First-principles data

Formula, Space group, Case, Functional, Result, observed
Hg7Se5Te2, R3m, -1.5% (0001) biaxial strain, r2SCAN meta-GGA, unit cell dimension a 4.393 Å; unit cell dimension c 77.45 Å; mass density 7.907 g/cm^3; average nearest-neighbor distance 2.687 Å; minimum first-shell distance around Te 2.790 Å; d_max from Te to its first coordination shell 2.830 Å, -
WRu2Ni3Al4, P4mm, +3% uniaxial strain along [110], r2SCAN meta-GGA, unit cell dimension a 2.977 Å; unit cell dimension c 14.55 Å; mass density 8.631 g/cm^3; average nearest-neighbor distance 2.508 Å; minimum first-shell distance around Ni 2.458 Å; d_max from Ni to its first coordination shell 2.977 Å, -
CuClI, P-1, +1.5% uniaxial strain parallel to [100], r²SCAN+D3(BJ), unit cell dimension a 4.160 Å; cell parameter along the b axis 6.430 Å; unit cell dimension c 6.697 Å; mass density 4.820 g/cm^3; average nearest-neighbor distance 2.371 Å; minimum first-shell distance around Cl 2.281 Å, -
beta-tungsten silicide, -, -, r2SCAN meta-GGA, unit cell dimension a 4.582 Å; unit cell dimension c 6.611 Å; mass density 9.948 g/cm^3; average nearest-neighbor distance 2.564 Å; minimum first-shell distance around W 2.577 Å; d_max from W to its first coordination shell 2.670 Å, "a = 4.614, c = 6.414 Å (hexagonal), density 10.12 g/cm³ (CrSi2 type (C40), X-ray density)"
Ta2Co3NiSi6, R3m, at 3 GPa, r2SCAN meta-GGA, unit cell dimension a 3.810 Å; unit cell dimension c 38.94 Å; mass density 7.797 g/cm^3; average nearest-neighbor distance 2.302 Å; minimum first-shell distance around Ni 2.330 Å; d_max from Ni to its first coordination shell 2.341 Å, -
Cd2ZnS2Se, I4mm, -, r2SCAN meta-GGA, unit cell dimension a 3.869 Å; unit cell dimension c 16.11 Å; mass density 5.968 g/cm^3; average nearest-neighbor distance 2.574 Å, -
anorpiment (arsenious sulfide), -, at 0.5 GPa, r²SCAN+D3(BJ), unit cell dimension a 5.731 Å; cell parameter along the b axis 8.704 Å; unit cell dimension c 10.18 Å; mass density 3.412 g/cm^3; average nearest-neighbor distance 2.257 Å; minimum first-shell distance around As 2.251 Å, "As2S3 (P-1): a = 5.758, b = 8.717, c = 10.268 Å (single crystal, single-crystal X-ray diffraction, on the paper's own axes); As2S3 (orpiment, P21/c) at ambient pressure: density 3.5 g/cm³ (specific gravity)"
Ag3InGa2Se6, C2/m, +4.5% uniaxial strain parallel to [100], r2SCAN meta-GGA, unit cell dimension a 6.953 Å; mass density 6.739 g/cm^3, -